crystal; space group; system; theory; volume [Å³/atom]; observed
Hf2AlSi2; Immm; -0.8% biaxial strain in the (010) plane; HSE06 hybrid DFT; 16.5; -
Ca2Rh3Ni; R-3m; -1% uniaxial strain along [1-100]; HSE06 hybrid DFT; 16.8; -
Ac2Lu2Te5S; Cm; -2.4% biaxial strain in the (010) plane; BEEF-vdW; 32.6; -
TaW2Mo; C2/m; -; HSE06 hybrid DFT; 16.1; -
Zr6ZnAg; Pm-3; -; HSE06 hybrid DFT; 21.1; -
Ta4CN; C2/m; -; r2SCAN meta-GGA; 13.6; -
Ta2Nb2CN; P3m1; -2% biaxial strain in the (11-20) plane; HSE12s+SOC; 13.2; -
BaGa2SiN4; I-42m; -; r2SCAN meta-GGA; 13.0; -
LaPbSbO6; P312; -1% biaxial strain in the (11-20) plane; SCAN; 14.7; -
Mn2CoGe; F-43m; -1% biaxial strain in the (001) plane; DFT-LDA; 10.9; -
zirconium nitride (ZrN); P6_3/mmc; -; PET-OMAD-S (machine-learned potential); 11.7; ZrN (Fm-3m): volume 11.99 Å³/atom (diffraction)
Heusler TiCo2Al; Fm-3m; -; EAM (force field); 13.8; -
ZrTiMoLi; F-43m; -; DFT (PBEsol); 16.5; -
ordered GaAs0.5Sb0.5; Pmm2; -; r2SCAN meta-GGA; 25.7; -
ScAuCo4; F-43m; -; r2SCAN meta-GGA; 13.3; -
ordered Cd0.4Zn0.6Te; I-4m2; -; AM05; 31.5; -
ordered PbS0.25Se0.5Te0.25; Cmmm; -; DFT-LDA; 28.5; -
AcSCl; F-43m; +1% biaxial strain in the (111) plane; BLYP+SOC; 31.2; -
BaNbRhAs2; I-4m2; -; DFT (PBEsol); 21.9; -
B2AsSb; R3m; +2.4% biaxial strain in the (0001) plane; r2SCAN meta-GGA; 16.6; -
ordered Zr2Fe2Al0.5Ga0.5; C2/m; -; HISS; 15.8; -
MgS; P4/nmm; -; rev-vdW-DF2; 20.3; MgS (Fm-3m): volume 17.61 Å³/atom (diffraction)
chalcopyrite copper gallium sulfide; -; -2% uniaxial strain along [110]; PET-OMat-S (machine-learned potential); 18.9; unstrained CuGaS2 (I-42d): volume 18.75 Å³/atom (diffraction)
ordered In2S2.5Te0.5; C2/m; -; r2SCAN+rVV10; 24.2; -
ordered Ba0.5Ca0.5NiRuGe2; C222; -; HSE06 hybrid DFT; 18.6; -
CaPd3B; P4mm; -; AM05; 15.2; -
CsK3H4; I4/mmm; -; CHGNet 0.3.0 (machine-learned potential); 24.7; -
Zn2Co2N; P4/mmm; -; HSE06 hybrid DFT; 11.6; -
La2Ag2O5; C2/m; -4.5% biaxial strain in the (100) plane; DFT (PBEsol); 14.1; -
ordered Ge0.5Sn0.5PbC; P3m1; -; DFT-LDA; 20.2; -
Li4AuNI2; Immm; -; rev-vdW-DF2; 21.4; -
gray antimony (Sb); -; -3% biaxial strain in the (10-10) plane; r2SCAN meta-GGA; 30.5; unstrained Sb (R-3m): volume 30.14 Å³/atom (diffraction)